Computed values

formula & space group & case & theory & result & observed \\
\hline
W4Se3Te5 & Pm & - & rev-vdW-DF2 & reciprocal of the direction-averaged inverse hole effective mass 1.183 m_0 & - \\
CoS & #194 & - & PBE & near-Fermi-level density of states (DOS, window half-width ≈ 0.4 eV) 0.969 states/eV per atom & - \\
WTaCAl & #160 & - & optB86b-vdW & near-Fermi-level density of states (DOS, window half-width ≈ 0.2 eV) 0.750 states/eV per atom; Fermi-surface average of v_F 3.765 10⁵ m/s & - \\
Ba2ZnSb2 & Ibam & +0.5% biaxial strain in the (001) plane & PBE & average volume per atom 36.3 Å^3/atom & unstrained Ba2ZnSb2 (Ibam): volume = 35.37 Å³/atom (200 K, diffraction) \\